DFT results

| Compound | Space group | Case | Method | Result | experiment |
|---|---|---|---|---|---|
| Cu | - | +1% isotropic strain within the (110) plane | DFT (LDA) | N(E) within ~0.2 eV of E_F 0.288 states/eV per atom; average band velocity magnitude at E_F 11.17 10⁵ m/s; free-carrier plasma energy averaged over all directions 9.266 eV; orientationally averaged ρλ figure of merit 6.433 10⁻¹⁶ Ω m²; total energy per atom referenced to zero strain 2.013 meV atom⁻¹; average in-plane stress (tensile positive) 3.091 GPa | unstrained Cu (Fm-3m): plasma energy 9.3 eV (bulk) |
| Mn3Pt | Pm-3m | - | DFT (r2SCAN) | N(E) within ~0.2 eV of E_F 0.826 states/eV per atom; average band velocity magnitude at E_F 3.740 10⁵ m/s; spin polarisation in the vicinity of the Fermi level -11.32 %; maximum local spin moment 3.428 Bohr magnetons | ordered moment 3 μB (for Mn, give or take 0.3, at 77 K, by neutron diffraction, on a powder) |
| HfTa₂Pt₂S₁₀ | C2/m, monoclinic | +1.5% isotropic strain within the (100) plane | DFT (LDA) | N(E) within ~0.4 eV of E_F 0.322 states/eV per atom | - |
| Y₆Sb₃Te₂Se | C2/m, monoclinic | - | DFT (r2SCAN) | cell length a 13.68 Å; unit-cell edge length b 6.118 Å; lattice constant c 8.663 Å; density ρ 5.947 g/cc; ⟨d_NN⟩ 2.999 Å; conventional unit-cell parameter β 108.3 ° | - |